Within MACE-MPA-0 (machine-learned potential), Ge1 Si3 Ti3 Zr1 [Pm] (remark: without LO-TO splitting) is found to have a highest-frequency Γ mode without LO–TO splitting of 390 cm^-1.
As measured, ZrSiO4 (zircon, tetragonal, I41/amd) has a highest zone-centre phonon of 1008 cm⁻¹ (Raman spectroscopy). Within DFT (PBE), ZrSiO4 (zirconium silicate) [Cmmm] (remark: without LO-TO splitting) is found to have a highest-frequency Γ mode without LO–TO splitting of 813 cm^-1.
When Si3N4 (P63/m) at ambient pressure is measured, the highest zone-centre phonon is 1047 cm⁻¹ (Raman). willemite-II silicon nitride [I-43d] (under an applied pressure of 16 GPa) was studied in SevenNet-0 (machine-learned potential) (remark: without LO-TO splitting), where its highest-frequency Γ mode without LO–TO splitting equals 988 cm^-1.
Cd1 Hg1 S4 Zn2 [P3m1] (ε_biax = -1% in the (0001) plane) was studied in DFT (PBE) (remark: without LO-TO splitting), where its highest-frequency Γ mode without LO–TO splitting equals 323 cm^-1.
When unstrained C (hexagonal graphite, P63/mmc) is measured, the highest zone-centre phonon is 1588 cm⁻¹ (infrared spectroscopy). graphite (carbon) [P63/mmc] (ε_biax = +3% in the (0001) plane) was studied in vdW-DF (remark: without LO-TO splitting), where its highest-frequency Γ mode without LO–TO splitting equals 1335 cm^-1.
Within SevenNet-0 (machine-learned potential), ScIn2AlO6 [R3] (remark: without LO-TO splitting) is found to have a highest-frequency Γ mode without LO–TO splitting of 623 cm^-1.
Within MACE-MPA-0 (machine-learned potential), Co4 Ge1 Ti1 [P-6m2] (remark: without LO-TO splitting) is found to have a highest-frequency Γ mode without LO–TO splitting of 270 cm^-1.
In the lab, BaSnO3 (Pm-3m) shows a highest zone-centre phonon of 723 cm⁻¹ (cubic perovskite, single crystal, LO3 mode, flux-grown, far-IR spectroscopy). Within PW91, cubic BaSnO3 [Pm-3m] (remark: without LO-TO splitting) is found to have a highest-frequency Γ mode without LO–TO splitting of 572 cm^-1.
C4 Hf1 Nb1 Ta2 [R3m] was studied in MACE-MPA-0 (machine-learned potential) (remark: without LO-TO splitting), where its highest-frequency Γ mode without LO–TO splitting equals 688 cm^-1.
HfGeO4 (hafnium germanate) [P21/c] was studied in DFT (PBE) (remark: without LO-TO splitting), where its highest-frequency Γ mode without LO–TO splitting equals 773 cm^-1.
Within r2SCAN meta-GGA, ScCu2GaO4 [P-3m1] (remark: without LO-TO splitting) is found to have a highest-frequency Γ mode without LO–TO splitting of 753 cm^-1.
Within PET-OMat-S (machine-learned potential), C2 N3 Zr5 [R-3m] (remark: without LO-TO splitting) is found to have a highest-frequency Γ mode without LO–TO splitting of 584 cm^-1.
γ-molybdenum monocarbide [P-6m2] was studied in DFT (PBE) (remark: without LO-TO splitting), where its highest-frequency Γ mode without LO–TO splitting equals 588 cm^-1.
δ-tantalum nitride [Fm-3m] was studied in PW91 (remark: without LO-TO splitting), where its highest-frequency Γ mode without LO–TO splitting equals 376 cm^-1.
TiSi5N8 [I-4] was studied in GFN1-xTB (tight binding) (remark: without LO-TO splitting), where its highest-frequency Γ mode without LO–TO splitting equals 796 cm^-1.
Cd3 Pd3 Sb2 [Pm] was studied in PET-OMat-S (machine-learned potential) (remark: without LO-TO splitting), where its highest-frequency Γ mode without LO–TO splitting equals 173 cm^-1.
Within revPBE, O4 Si1 Sn1 [F-43m] (remark: without LO-TO splitting) is found to have a highest-frequency Γ mode without LO–TO splitting of 1032 cm^-1.
Zn2STe [P-4m2] (-2.25% biaxial strain in the (110) plane, other dimensions held) was studied in DFT (PBE) (remark: without LO-TO splitting), where its highest-frequency Γ mode without LO–TO splitting equals 264 cm^-1.
Within DFT-LDA, Bi1 Cd1 Cl1 O2 [Cmcm] (remark: without LO-TO splitting) is found to have a highest-frequency Γ mode without LO–TO splitting of 577 cm^-1.
Within PET-OMat-S (machine-learned potential), Ga1 N4 Sc2 Y1 [I4/mmm] (at the lattice parameters of YSc2InN4) (remark: without LO-TO splitting) is found to have a highest-frequency Γ mode without LO–TO splitting of 472 cm^-1.
Within rev-vdW-DF2, a sheet of MoSe2 (remark: without LO-TO splitting) is found to have a highest-frequency Γ mode without LO–TO splitting of 344 cm^-1.
Al1 N3 Sc2 [Immm] (ε_biax = -1.5% in the (001) plane) was studied in r2SCAN meta-GGA (remark: without LO-TO splitting), where its highest-frequency Γ mode without LO–TO splitting equals 653 cm^-1.
Fe3 Pd3 Pt2 [P-4m2] was studied in PET-OMat-S (machine-learned potential) (remark: without LO-TO splitting), where its highest-frequency Γ mode without LO–TO splitting equals 206 cm^-1.
C2 Si1 Sn1 [P-4m2] (at the lattice parameters of GeSiC2) was studied in DFT (PBEsol) (remark: without LO-TO splitting), where its highest-frequency Γ mode without LO–TO splitting equals 863 cm^-1.
ZrTaNb2N4 [P3m1] was studied in PET-MAD-S 1.6 (machine-learned potential) (remark: without LO-TO splitting), where its highest-frequency Γ mode without LO–TO splitting equals 705 cm^-1.
Pd2Si (palladium silicide) [I4/mmm] was studied in DFT (PBE) (remark: without LO-TO splitting), where its highest-frequency Γ mode without LO–TO splitting equals 311 cm^-1.
Within PET-OMat-S (machine-learned potential), Ni5S8 [C2/m] (remark: without LO-TO splitting) is found to have a highest-frequency Γ mode without LO–TO splitting of 359 cm^-1.
cubic perovskite cesium lead chloride (+1.6% biaxial strain in (001), no Poisson relaxation) was studied in DFT (PBE) (remark: without LO-TO splitting), where its highest-frequency Γ mode without LO–TO splitting equals 112 cm^-1.
Within GFN1-xTB (tight binding), SnGe [P63mc] (+1.6% uniaxial strain along [11-20]) (remark: without LO-TO splitting) is found to have a highest-frequency Γ mode without LO–TO splitting of 234 cm^-1.
Ca1 Li1 Nb1 O6 Sn1 [F-43m] was studied in MACE-MPA-0 (machine-learned potential) (remark: without LO-TO splitting), where its highest-frequency Γ mode without LO–TO splitting equals 857 cm^-1.
A two-dimensional structure of WTe2 (tungsten ditelluride) was studied in r2SCAN meta-GGA (remark: without LO-TO splitting), where its highest-frequency Γ mode without LO–TO splitting equals 247 cm^-1.
Measurements on unstrained La2O3 (P-3m1) find a highest zone-centre phonon of 408 cm⁻¹ (single crystal, Raman spectroscopy). bixbyite lanthanum oxide (ε_biax = +0.8% in the (111) plane) was studied in r2SCAN meta-GGA (remark: without LO-TO splitting), where its highest-frequency Γ mode without LO–TO splitting equals 511 cm^-1.